GGA-PBE gives LaNi₃Al₅ in P4mm a theoretical density of 5.17 g/cm3, a decomposition energy (negative if stable) of 48 meV/atom, a crystal binding energy relative to isolated atoms of 4.54 eV/atom and a density of states at the Fermi energy of 0.48 per eV per atom.
In experiments on Li2O (Fm-3m), the band gap is 8.0 eV. r²SCAN0 gives antifluorite Li₂O a theoretical energy gap of 7.90 eV.
GGA-PBE gives MnNiSi in F4̄3m a theoretical energy gap of 0.00 eV.
r²SCAN gives GdLuO₂Te in Cmce a magnetization M of 0.00 μB per atom.